DFT results

| formula | symmetry | system | theory | remark | result | experimental value |
|---|---|---|---|---|---|---|
| Ba2Bi2O5 | Ima2 | -4.5% biaxial strain in the (001) plane, other dimensions held | PET-OMat-S (machine-learned potential) | - | strain energy 45.34 meV atom⁻¹; mean in-plane stress σ∥ (positive = tensile) -8.652 GPa | - |
| Ge4Si5C3 | P3m1 | - | LDA | - | average DOS within approximately ±0.4 eV of the Fermi level 0.133 states/eV per atom | - |
| C3Ge2 | C2/m | - | LDA | - | directionally averaged hole effective mass (harmonic mean) 0.250 m0 | - |
| CoRuSi3V | Pmm2 | - | PBEsol+DMFT | - | largest lasting magnetic moment of any d shell in the paramagnetic regime 0.246 μB; largest instantaneous d-electron local moment 1.850 μB; quasiparticle mass renormalisation 1.199 | - |
| Hf3Zr3FeBi2 | P-62m | - | TPSS | doubtful: it includes the strain energy of another functional's geometry | E_form -0.3 eV atom⁻¹ | - |
| Co3Ni2 | P4/mmm | - | r2SCAN | doubtful: it includes the strain energy of another functional's geometry | E_form 0.0 eV atom⁻¹ | - |
| CdI2-type silicon disulfide | - | [0001], [11-20] shear strain component = +4.5% | vdW-DF2 | doubtful | directionally averaged hole effective mass (harmonic mean) 1.124 m0 | - |
| NbS | I41md | - | LDA (VWN) | - | calculated band gap 0.0 eV | - |
| NiPdSn4 | P4/mmm | +1.5% strain applied along the [001] axis | r2SCAN | - | calculated band gap 0.0 eV | - |
| Cd2PbS4Sn | Pmmm | - | HSE06 | doubtful: it includes the strain energy of another functional's geometry | E_form -0.5 eV atom⁻¹ | - |
| P2ScTa | P4/mmm | - | r2SCAN | - | average volume per atom 17 Å3/atom | - |
| Ag6AsPO8 | R3 | - | HSE06 | doubtful | average volume per atom 14 Å3/atom | - |
| SSeU | Pnma | ε = +1.5% along [100], all other strain components zero | rVV10 | - | net magnetization 0.7 μB/atom | unstrained SSeU (Pnma): saturation moment per atom 0.3633 μB (2 K, SQUID magnetometry) |
| Hf2N4Zr3 | P-3m1 | +3% biaxial strain in (0001), no Poisson relaxation | SevenNet-l3i5 (machine-learned potential) | - | strain energy 38.10 meV atom⁻¹; mean in-plane stress σ∥ (positive = tensile) 14.23 GPa | - |
| Sc2Al3SiGe | P-1 | - | HSE03 | - | average DOS within approximately ±0.4 eV of the Fermi level 0.263 states/eV per atom | - |
| AgCrTa2 | P4/mmm | - | r2SCAN | - | bulk modulus B0 187 GPa | - |
| Ir8MnRe | P4/m | 120° spiral magnetic order | BLYP | - | net magnetization 0.0 μB/atom | - |
| Ba2Au3Al4As | P-4m2 | - | PBEsol | - | average DOS within approximately ±0.2 eV of the Fermi level 0.563 states/eV per atom; modulus of rigidity (Hill average) 27.83 GPa; Young's modulus E in the Hill approximation 74.14 GPa; C11 114.8 GPa; C12 45.86 GPa; C13 59.83 GPa | - |
| Bi2Hf6Zn | P-62m | - | HSE06 | - | average volume per atom 22 Å3/atom | - |
| tetragonal rutile vanadium dioxide | - | +2.4% strain applied along the [110] axis | r2SCAN | - | lattice parameter along the a axis 4.601 Å; unit-cell edge length c 2.817 Å; D_calc 4.620 g/cm³; mean NN distance 1.914 Å; shortest O nearest-neighbour distance 1.906 Å; maximum first-shell O–neighbour separation r_max 1.984 Å | unstrained VO2 (C4 (rutile type), P42/mnm): density 4.65 g/cm³; unstrained VO2 (rutile, P42/mnm): a = 4.54 Å (X-ray diffraction) |
| Co2CuO4Pt | P2/c | under 6 GPa | PBEsol+DMFT | - | largest lasting magnetic moment of any d shell in the paramagnetic regime 0.011 μB; largest instantaneous d-electron local moment 1.042 μB; quasiparticle mass renormalisation 1.030 | - |
| Po3Sc4Te | Pm-3m | - | HISS | - | bulk modulus B0 64 GPa | - |
| Cu15Ni | P-6m2 | - | r2SCAN | - | E_form 0.0 eV atom⁻¹ | - |
| BaHf2O6Pb | Fm-3m | - | HSE06 | - | E_form -3.0 eV atom⁻¹ | - |
| AlAsIn2O6 | R3 | - | AM05 | - | effective mass of electrons 1.53 m0 | - |
| strontium copper oxychloride | I4/mmm | +1% strain applied along the [110] axis | LDA | - | average DOS within approximately ±0.2 eV of the Fermi level 0.132 states/eV per atom; strain energy 0.889 meV atom⁻¹; σ (uniaxial, tension positive) 1.740 GPa | - |
| C2GaInZr4 | R-3m | - | PET-MAD-S 1.6 (machine-learned potential) | - | C44 58.76 GPa; Poisson's ratio from the Hill-averaged bulk and shear moduli 0.239; longitudinal sound speed in the polycrystalline material 5.611 km/s; isotropic aggregate VS 3.287 km/s; θD^el 416.1 K | - |
| 1T-titanium diselenide | - | ε = +1.5% along [1-100], all other strain components zero | HSE06+D3(BJ) | - | calculated band gap 0.0 eV | unstrained TiSe2 (1T, normal state (1x1x1), P-3m1): band gap 0.08 eV (300 K, ARPES) |
| CoCuGe2Sr | I-4m2 | - | r2SCAN | - | average volume per atom 18 Å3/atom | - |
| WMoSi3C5 | R3m | -4.5% biaxial strain in the (0001) plane, other dimensions held | vdW-DF-cx | - | average DOS within approximately ±0.2 eV of the Fermi level 0.392 states/eV per atom | - |
| Hg3S2Se4Zn3 | P3m1 | - | TASK | - | directionally averaged hole effective mass (harmonic mean) 0.346 m0 | - |
| C2Cl4N3P | Cmcm | under 6 GPa | HSE06+D3(BJ) | - | average volume per atom 16 Å3/atom | - |